Computed values

Q: What does mBEEF give for YHI2 in R3m?
A: The calculated band gap is 3.33 eV.

Task: estimate the r²SCAN result for ZnWN2 in P6_3/mmc.
Answer: calculated band gap 0.48 eV

Task: estimate the HSE06 result for NiBiTe in P3m1.
Answer: calculated band gap 0.00 eV

Q: What does r²SCAN give for the (100) surface of GdCo2B2 in I4/mmm (8.8 Å film) (remark: doubtful)?
A: The calculated band gap is 0.00 eV.

Task: estimate the r2SCAN+rVV10 result for the Mg2AgInSe4(010) surface in Cm (slab thickness = 6.4 Å).
Answer: calculated band gap 1.20 eV

Task: estimate the HSE06 result for the (110) surface of Ti4Rh5Al in P4/mmm (4.1 Å film).
Answer: calculated band gap 0.00 eV

Q: What does HSE06 give for the (10-10) surface of Ag5Se in P-62m (13.1 Å film)?
A: The calculated band gap is 0.00 eV.

Task: estimate the r2SCAN-L result for CeO in Fm-3m.
Answer: calculated band gap 0.00 eV

Q: What does SCAN give for ordered CdS0.25Te0.75 in P-43m?
A: The calculated band gap is 0.84 eV.

Q: What does HSE06 give for the Ga-III(110) surface (slab thickness = 18.0 Å)?
A: The calculated band gap is 0.00 eV.
Experiment gives bulk Ga (Cmce) a band gap of 0 eV (a metal, no gap).

Task: estimate the mBEEF result for the ZrPtPdIn(110) surface in F-43m (slab thickness = 6.9 Å).
Answer: calculated band gap 0.00 eV

Q: What does HSE06 give for Ti2Pt2Pd in P4/mbm?
A: The calculated band gap is 0.00 eV.